| Formula | Symmetry | Method | Mean atomic volume [Å³ per atom] | experiment |
|---|---|---|---|---|
| Y₂ON | R-3m, #166 | DFT-r2SCAN | 14.2 | - |
| YPdPt | Cmcm, #63 | DFT-r2SCAN | 18.9 | - |
| Ag2PbSnCl6 | R3 | r2SCAN+rVV10 | 26.8 | - |
| NaSr₂NpO₆ | P2₁/c, #14 | DFT-r2SCAN | 14.9 | - |
| Sr₂HgF₆ | Immm, #71 | DFT-r2SCAN | 15.5 | - |
| C₁₇H₁₄O₆ | P-1, #2 | r2SCAN+rVV10 | 9.0 | - |
| VFePt | Cmcm, #63 | DFT-r2SCAN | 13.8 | - |
| Fe₃V₅O₁₆ | P2, #3 | r2SCAN+U | 9.9 | - |
| CsAgSe₄ | P2₁2₁2₁, #19 | r2SCAN+rVV10 | 30.0 | volume 30.79 Å³/atom (diffraction) |
| Tl₃Pr₂AcS₆ | C2/m, #12 | r2SCAN+rVV10 | 29.0 | - |
| Ca2PbCuF8 | P-1 | r2SCAN+U | 14.1 | - |
| Rb₂CdI₂Cl₂ | I4/mmm, #139 | r2SCAN+rVV10 | 35.2 | - |
| La₂V₃Ge₄ | P2₁/c, #14 | DFT-r2SCAN | 19.7 | - |
| Mn2WSe4 | P1 | DFT-r2SCAN | 21.9 | - |
| C₈H₅Cl₂NO | P2₁/c, #14 | r2SCAN+rVV10 | 11.8 | - |
| silicon | C2/m, #12 | DFT-r2SCAN | 21.6 | Si (Fd-3m): volume 20.02 Å³/atom (298 K, diffraction) |
| MgCdPdF₆ | P-31c, #163 | DFT-r2SCAN | 13.2 | - |
| CaLa2Se3 | P-3m1 | r2SCAN+rVV10 | 27.4 | - |
| SrRh₂O₄ | Pnma, #62 | DFT-r2SCAN | 11.5 | - |
| Rb4NaCr3Br12 | Im-3m | r2SCAN+U+rVV10 | 29.5 | - |
| La4CoNi | P21/m | DFT-r2SCAN | 29.2 | - |
| CsP₂AtO₈ | C2/m, #12 | DFT-r2SCAN | 17.2 | - |
| RbLiZnH₄ | P2₁/m, #11 | DFT-r2SCAN | 14.2 | - |
| LiMn₅Br₁₂ | C2/m, #12 | r2SCAN+U+rVV10 | 26.3 | - |
| FeIF₃ | P2₁/c, #14 | r2SCAN+U | 21.5 | - |
| HfNi4Ag | F-43m | DFT-r2SCAN | 12.8 | - |
| C₁₀H₇Br₃N₂O | P-1, #2 | r2SCAN+rVV10 | 12.2 | volume 12.64 Å³/atom (93 K, diffraction) |
| SrScAs | P4/nmm, #129 | r2SCAN+rVV10 | 29.3 | - |
| NaCaMnO₄ | Cmcm, #63 | r2SCAN+U | 13.6 | - |
| Sc₅RuAl₂ | Pbam, #55 | DFT-r2SCAN | 20.1 | - |
| Cd3In2Se6 | R3 | r2SCAN+rVV10 | 28.8 | - |
| Hf₁₂TiN₇ | R-3, #148 | DFT-r2SCAN | 14.8 | - |